DFT results

When rhombohedral In2GeS in R3m is calculated with r2SCAN+SOC, the theoretical E_gap is 0.0 eV. When hexagonal LaCu2 in P6/mmm is calculated with DFT-PBEsol, the density of states within about 0.2 eV of the Fermi energy is 0.585 states/eV per atom and the mean magnitude of the group velocity on the Fermi surface is 5.485 10⁵ m/s. We ran DFT-PBE on CoPt in Pm-3m and found that its net magnetic moment μ is 1.2 μB per atom. When CoPt (L1_0, P4/mmm) is measured, the saturation moment per atom is 0.95 μB (sample only partially ordered, neutron diffraction). When monoclinic InAlO3 in C2/m is calculated with HSE06@PBE, the theoretical min. direct gap is 4.113 eV. We ran DFT-r2SCAN on orthorhombic TaRuCuCo in Pmmm (pressurized to 7.5 GPa) and found that its average volume per atom is 13 Å³/atom. When monoclinic ScCu2InO4 in C2/m is calculated with DFT-r2SCAN, the theoretical E_gap is 1.5 eV. We ran DFT-r2SCAN on monoclinic ordered Hf0.5Zr0.5Ta1.5Nb0.5C3 in Cm (+0.75% uniaxial strain parallel to [001]) and found that its distance from niobium to the furthest atom in its first coordination sphere is 2.299 Å and its mean transverse strain ε_trans is -0.160 %. We ran CHGNet 0.3.0 (machine-learned potential) on monoclinic In2AlAsSb2 in Pm ((010) plane strained biaxially by +1%, remaining dimensions unchanged) and found that its E_strained − E_unstrained is 1.750 meV atom⁻¹ and its mean in-plane stress (negative in compression) is 0.814 GPa. We ran HSE06@PBE on trigonal ordered AlTe0.5Se0.375S0.125 in P3m1 ((0001) biaxial strain, ε = -3.6%) and found that its theoretical min. direct gap is 2.040 eV. When rhombohedral HfZr2Ta2N5 in R-3m is calculated with rSCAN, the density of states within about 0.2 eV of the Fermi energy is 0.329 states/eV per atom. We ran PET-OMAD-S (machine-learned potential) on cubic SrTiO3 in Pm-3m ((001) biaxial strain, ε = +3%) and found that its E_strained − E_unstrained is 22.29 meV atom⁻¹ and its mean in-plane stress (negative in compression) is 9.575 GPa. When AlTa in P3m1 is calculated with DFT-r2SCAN, the calculated density is 10.02 g/cm³, the mean NN distance is 2.851 Å, the a is 2.905 Å, the unit cell dimension c is 14.15 Å and the mean distance d_avg of the 12 nearest atoms from the Ta site is 2.917 Å. We ran DFT-PBEsol on LuPt5 in P6/mmm and found that its calculated density is 18.17 g/cm³, its mean NN distance is 2.707 Å, its a is 5.240 Å, its unit cell dimension c is 4.422 Å and its mean distance d_avg of the 18 nearest atoms from the Lu site is 3.294 Å. When hexagonal VTa2N3 in P-6m2 is calculated with DFT (LDA), the enthalpy of formation is -1.5 eV per atom. We ran r2SCAN+rVV10 on tetragonal Ir2RhNiAl4 in P4mm ((001) biaxial strain, ε = +2.25%) and found that its density of states within about 0.2 eV of the Fermi energy is 0.290 states/eV per atom. When monoclinic ordered In0.5Ga0.25Al0.25Sb in Cm is calculated with DFT-r2SCAN, the mean distance d_avg of the 4 nearest atoms from the Sb site is 2.753 Å. We ran rVV10 on a 2D form of HfTaSe2Te2 and found that its density of states within about 0.2 eV of the Fermi energy is 0.468 states/eV per atom. When WTiGe2Si2 in P4mm is calculated with LAK, the density of states within about 0.2 eV of the Fermi energy is 0.307 states/eV per atom. When γ-Ni2SiO4 (treated as non-magnetic) is calculated with DFT-PBE, the average volume per atom is 10 Å³/atom. Measurements on Ni2SiO4 (Fd-3m) find a volume of 9.30 Å³/atom (296 K, diffraction). When ScB3N4 in Imm2 is calculated with optB88-vdW, the density of states within about 0.2 eV of the Fermi energy is 0.176 states/eV per atom. When rhombohedral Bi2FeGaO6 in R3 is calculated with revPBE (remark: doubtful: it includes the strain energy of another functional's geometry), the enthalpy of formation is -1.1 eV per atom. We ran DFT (LDA) on tetragonal GeO2 in P41212 (pressurized to 6 GPa) and found that its average volume per atom is 11 Å³/atom. In the lab, GeO2 (P42/mnm) at ambient pressure shows a volume of 9.22 Å³/atom (diffraction). When a sheet of V2MoReSeS7 (on the lattice of W2MoReSeS7) is calculated with DFT-r2SCAN (remark: doubtful), the VBM depth below vacuum is 5.8 eV. When tetragonal Zn4ZrSb2As2 in P4/mmm is calculated with DFT-PBEsol, the calculated density is 6.324 g/cm³, the mean NN distance is 2.649 Å, the a is 3.933 Å, the unit cell dimension c is 12.66 Å and the mean distance d_avg of the 4 nearest atoms from the Sb site is 2.624 Å.